HfBi₂SrO₆ [R3, rhombohedral] by DFT (LDA) (remark: doubtful: it includes the strain energy of another functional's geometry) → energy of formation -2.50 eV per atom
Tl6OSe2 [P-3m1] by DFT-r2SCAN → energy of formation -0.49 eV per atom
AlGa₂N₂P [P3m1, trigonal] by r2SCAN+rVV10 (remark: doubtful: it includes the strain energy of another functional's geometry) → energy of formation -0.63 eV per atom
Nb₂CaO₆ [C2/m, monoclinic] by DFT-PBEsol → energy of formation -2.97 eV per atom [experiment: Nb2CaO6 (Pbcn): formation enthalpy -2675.2 kJ/mol (298 K)]
Al₄Ir₂Mn [R3̄m, rhombohedral] by DFT-PBEsol → energy of formation -0.71 eV per atom
Zn2LiGaSe4 [Amm2] by DFT-r2SCAN → energy of formation -0.90 eV per atom
HfSTe [Aem2, orthorhombic] by rev-vdW-DF2 → energy of formation -1.25 eV per atom
Ni₅Pt₃ [P4/mmm, tetragonal] by AM05 (remark: doubtful: it includes the strain energy of another functional's geometry) → energy of formation -0.04 eV per atom
Pb₄MgSe₅ [R3̄m, rhombohedral] by DFT-HSE06 → energy of formation -0.74 eV per atom
PbSiO₃ [Pmmn, orthorhombic] by r2SCAN+rVV10 → energy of formation -2.03 eV per atom [experiment: PbSiO3 (phase not stated): formation enthalpy -273.7 kcal/mol (298 K)]
Sn₂La₄O [I4/mmm, tetragonal] by DFT-r2SCAN → energy of formation -1.50 eV per atom
GaIn₃Mg₂O₈ [R3̄m, rhombohedral] by AM05 (remark: doubtful: it includes the strain energy of another functional's geometry) → energy of formation -1.91 eV per atom
Ga₃Sr₄Si [Pmm2, orthorhombic] by DFT (LDA) (remark: doubtful: it includes the strain energy of another functional's geometry) → energy of formation -0.51 eV per atom
Ti₂Hg₃Rb₂S₈ [P1̄, triclinic] by PET-MAD-S 1.6 (machine-learned potential) → energy of formation -1.03 eV per atom
Au7Ag2In2 [C2/m] by DFT-r2SCAN → energy of formation -0.10 eV per atom
TaPt2SSe5 [P3m1] by DFT-HSE06 (remark: doubtful: it includes the strain energy of another functional's geometry) → energy of formation -0.56 eV per atom
ZrSi₄C₃Ge₂ [Imm2, orthorhombic] by LAK (remark: doubtful: it includes the strain energy of another functional's geometry) → energy of formation 0.18 eV per atom
SnInAu₂ [Pmmn, orthorhombic], input structure in space group P21/m by DFT-PBEsol → energy of formation -0.23 eV per atom
LaMnO3 [Pm-3m] by WC → energy of formation -2.89 eV per atom [experiment: LaMnO3 (Pnma): formation enthalpy -1425 kJ/mol (298.15 K, experimental standard enthalpy)]
SbSe2 [Pa-3] by r2SCAN+rVV10 (remark: doubtful: it includes the strain energy of another functional's geometry) → energy of formation -0.02 eV per atom
ZrNbSi2Bi2 [P4mm] by PET-OMAD-S (machine-learned potential) → energy of formation -0.41 eV per atom
NiPt₂Ta [I4̄m2, tetragonal] by DFT-PBEsol → energy of formation -0.62 eV per atom
IrSr₂CdO₅ [Immm, orthorhombic] by DFT-r2SCAN → energy of formation -1.78 eV per atom
LaPt2GeSb [P4/nmm] by DFT (LDA) (remark: doubtful: it includes the strain energy of another functional's geometry) → energy of formation -0.94 eV per atom
GaZnHf₄N₂ [P6̄m2, hexagonal] by DFT-PBEsol → energy of formation -1.17 eV per atom
InZn₇Ba₂ [P4̄m2, tetragonal] by DFT-r2SCAN → energy of formation -0.24 eV per atom
AlGeTe₃ [P3̄1m, trigonal] by rev-vdW-DF2 → energy of formation -0.23 eV per atom
Pb₄MgS₂Se₃ [R3m, rhombohedral] by DFT-r2SCAN → energy of formation -0.68 eV per atom
Bi₂Ta₆P [P6̄2m, hexagonal] by MACE-MPA-0 (machine-learned potential) → energy of formation 0.01 eV per atom
Ni₂Co [Cmcm, orthorhombic] by DFT-r2SCAN → energy of formation -0.01 eV per atom
Ni₉Nb₄Ti₂ [Cm, monoclinic] by GAM (remark: doubtful: it includes the strain energy of another functional's geometry) → energy of formation -0.09 eV per atom
AgAu3O4 [P1] by DFT-PBEsol → energy of formation -0.08 eV per atom